DFT results

## ScGaN2 (P4/mmm)
DFT (LDA) results
volume: 10.2 Å³ per atom

## InAl5N5Sb (P3m1)
rVV10 results
calculated band gap: 0.00 eV

## monoclinic Fe3Co2Pd5 (C2/m)
DFT-PBE results
lattice constant a: 13.69 Å
lattice constant b: 3.794 Å
lattice constant c: 5.368 Å
density: 9.950 g/cm³
mean distance to the nearest neighbour: 2.661 Å
β of the conventional cell: 101.8 °

## h-BN (P63/mmc), -0.8% uniaxial strain along [11-20]
HSE06@PBE results
calculated smallest direct gap: 4.858 eV
observed: BN (hexagonal (layered), P63/mmc): smallest direct gap 6.42 eV (film, 300 K, photocurrent excitation spectroscopy)